Simulation summary

Na2Te (sodium telluride), (110)-oriented film, approx. thickness 8 Å, Ag instead of the outermost Na by PBE+D3(BJ) => VBM depth below vacuum 5.3 eV
Ga2NAs (space group P3m1), (11-20) surface, 7.1 Å film by optB86b-vdW => VBM depth below vacuum 5.1 eV
Ge2SiC (space group P3m1), (11-20) surface plane, t_film = 8.7 Å by PBEsol => VBM depth below vacuum 4.5 eV
Sc3InAlN5 (space group Imm2), (010) surface, 9.0 Å film by vdW-DF => VBM depth below vacuum 3.9 eV
Si2As2O (space group Cmc2_1), (010) surface plane, t_film = 6.3 Å by PBEsol => VBM depth below vacuum 5.1 eV
γ-gallium selenide (space group R3m), nanosheet, 3 monolayers by vdW-DF (remark: doubtful) => VBM depth below vacuum 5.4 eV [observed: GaSe (P-6m2): ionisation energy = 5.4 eV (ultraviolet photoemission in ultrahigh vacuum)]
PtSnSe4 (space group Imma), (110) surface plane, t_film = 5.4 Å by r2SCAN => VBM depth below vacuum 5.5 eV
SnSiO4 (space group P-42_1m), (100) surface plane, t_film = 9.1 Å by LDA => VBM depth below vacuum 8.1 eV
In3P2As (space group I-4m2), (100) surface plane, t_film = 4.3 Å by PBEsol+D3 => VBM depth below vacuum 5.2 eV
InScYN3, (110)-oriented film, film thickness ~10 Å by LDA => VBM depth below vacuum 4.1 eV
YAlO3 (yttrium orthoaluminate) (space group R-3c), (11-20) surface plane, t_film = 5.3 Å by PBE => VBM depth below vacuum 6.2 eV
phenacite-type germanium nitride, (0001) surface plane, t_film = 7.7 Å by PBEsol => VBM depth below vacuum 6.0 eV
InScN2 (space group P3m1), (11-20) surface plane, t_film = 3.6 Å by r2SCAN+D3(BJ)-ATM => VBM depth below vacuum 4.6 eV
MgCd2Zn2Te5 (space group Imm2), (010) surface, 6.7 Å film by PBEsol => VBM depth below vacuum 5.2 eV
MgGeAs2 (magnesium germanium arsenide) (space group Pna2_1), (010) surface plane, t_film = 12.6 Å by PBE+D3(BJ) => VBM depth below vacuum 5.2 eV
ZrCoBi (space group F-43m), (110) surface, 4.4 Å film by SCAN => VBM depth below vacuum 4.0 eV
NbFeSb (niobium iron antimonide) (space group F-43m), (110) surface plane, t_film = 4.2 Å by r2SCAN (remark: doubtful) => VBM depth below vacuum 4.2 eV
Bi2Mg2Ca (space group P-3m1), (11-20) surface plane, t_film = 9.6 Å by HSE06 => VBM depth below vacuum 4.4 eV
TiHf2S6 (space group C2/m), nanosheet, 1L by rev-vdW-DF2 => VBM depth below vacuum 6.3 eV
alpha-germanium selenide, nanosheet, 3 monolayers by PBE => VBM depth below vacuum 4.5 eV [observed: GeSe (orthorhombic layered, Pnma): ionisation energy = 5.48 eV (XPS)]
AuHO2 (space group Pmn21), sheet, 1 layer by HSE06@PBE (remark: doubtful) => VBM depth below vacuum 7.7 eV
ZnCdTe2, (110)-oriented film, approx. thickness 9 Å, S instead of the outermost Te by PBE+D3(BJ) => VBM depth below vacuum 5.4 eV
rock salt zinc oxide (space group Fm-3m), (110) surface plane, t_film = 6.0 Å by PBEsol+D3(BJ) => VBM depth below vacuum 5.0 eV [observed: ZnO (P63mc): ionisation energy = 7.82 eV (photothreshold)]
BiSbTe3, nanosheet by PBE+D3(BJ) => VBM depth below vacuum 5.1 eV
CaBe2CS (space group P3m1), (11-20) surface, 5.1 Å film by HSE06@PBE => VBM depth below vacuum 3.8 eV
SnSSe (space group Cm), nanosheet, 2 monolayers by PBE+D3(BJ) (remark: doubtful) => VBM depth below vacuum 6.0 eV
Cs2NF (space group Imm2), (100) surface plane, t_film = 7.4 Å by PBE => VBM depth below vacuum 4.1 eV
BiSbSeTe2, nanosheet by HSE06@PBE => VBM depth below vacuum 5.4 eV
ZrO2 (zirconia), (100)-oriented film, film thickness ~10 Å by HSE06@PBE => VBM depth below vacuum 8.5 eV
ZnCdSe2 (space group P3m1), (11-20) surface plane, t_film = 6.3 Å by PBE0@PBE => VBM depth below vacuum 6.9 eV
beta-tin nitride (space group P6_3/m), (0001) surface plane, t_film = 6.9 Å by r2SCAN => VBM depth below vacuum 5.4 eV [observed: Sn3N4 (Fd-3m): ionisation energy = 5.9 eV (film)]
Zn3SSeTe (space group P3m1), (11-20) surface plane, t_film = 8.2 Å by PBE0@PBE => VBM depth below vacuum 6.5 eV